Computed values

crystal  space group  case  theory  remark  result  observed
CaCu2O4  I4_1/a  under biaxial strain of -1.5% in the (001) plane  GLLB-SC  -  calculated minimum vertical band gap 1.554 eV  -
MgZnO2  P-4m2  -  r²SCAN  -  calculated VBM–CBM gap 2.51 eV  Mg0.5Zn0.5O (alloy): band gap = 4.5 eV (film, metastable solid solution)
Co3Ni2Si10  Immm  +2.4% axial strain in the [100] direction  PET-OMat-S (machine-learned potential)  -  volume per atom 13.0 Å^3/atom  -
Ga4NPAs2  Pmm2  -  PBE+D3(BJ)  -  DOS within ~0.2 eV of E_F 0.199 states/eV per atom  -
Hf2V  P-3m1  under biaxial strain of -1% in the (0001) plane  PW91  -  DOS within ~0.2 eV of E_F 1.032 states/eV per atom  -
RuCoNi  P2_1/m  under biaxial strain of +1% in the (100) plane  vdW-DF2  -  total magnetic moment per atom 0.53 μ_B/atom  -
BiSbSe3  -  two-dimensional crystal  PBE0@PBE  -  electron affinity χ 4.62 eV  -
Ga2PAs  P3m1  -  GW (G0W0 from PBE)  -  calculated VBM–CBM gap 1.40 eV  Ga2PAs (alloy, F-43m): band gap = 2.0 eV (300 K)
HfTi2S5Se  P3m1  on the lattice of HfZr2S5Se  HSE  -  calculated minimum vertical band gap 0.735 eV  -
VNbO4  Cmmm  -  LDA  -  DOS within ~0.2 eV of E_F 0.594 states/eV per atom; electron spin polarization in an energy window around E_F 80.81 %; maximum spin magnetic moment on a single atom 1.430 μ_B  -
WO3  Pm-3m  -  GGA-PBE  -  speed of sound (shear waves, polycrystal) 4.301 km/s; elastic-constant Debye temperature T_D 591.1 K  WO3 (phase not stated): Debye temperature = 380 K (1 to 55 K, calorimetric, heat capacity)
Na2PdAs2  Cmcm  -  GGA-PBE  -  K_0 26 GPa  -
NaSr2SiI  P4mm  -  GGA-PBEsol  without LO-TO splitting  highest-frequency Γ mode without LO–TO splitting 278 cm⁻¹  -
Ta2NbCN2  Ima2  -  AM05  doubtful: it includes the strain energy of another functional's geometry  formation enthalpy -0.95 eV per atom  -
CdHgSSe  P3m1  under biaxial strain of -3% in the (0001) plane  GGA-PBEsol  -  volume per atom 26.0 Å^3/atom  -
MnCoGe  P6_3/mmc  under biaxial strain of -2% in the (0001) plane  GGA-PBEsol  -  volume per atom 11.4 Å^3/atom  -
Ca4Ni3F14  P-62m  -  r²SCAN  -  total magnetic moment per atom 0.10 μ_B/atom  -
Si2HfMo2N5  R3m  -  GGA-PBEsol  -  volume per atom 9.3 Å^3/atom  -
Cd2Ga2O5  P-3m1  -  rev-vdW-DF2  -  formation enthalpy -1.50 eV per atom  -
ZrNF  F-43m  -0.5% axial strain in the [001] direction  GGA-PBEsol  -  static relative permittivity 34.5  -
ScInN2  P3m1  -  PET-MAD-S 1.6 (machine-learned potential)  without LO-TO splitting  highest-frequency Γ mode without LO–TO splitting 557 cm⁻¹  -
OsRuAs4  P2/m  -0.75% uniaxial strain along [001]  PET-MAD-S 1.6 (machine-learned potential)  -  E(ε) − E(0) 0.992 meV per atom; uniaxial tensile stress (negative in compression) -2.521 GPa  -
TiSi3O8  R3m  -3% axial strain in the [1-100] direction  PET-OMat-S (machine-learned potential)  -  volume per atom 17.8 Å^3/atom  -
Hf2SSe3  P3m1  -  optB88-vdW  -  calculated VBM–CBM gap 0.39 eV  Hf2SSe3 (alloy, P-3m1): band gap = 1.35 eV (300 K, optical absorption edge)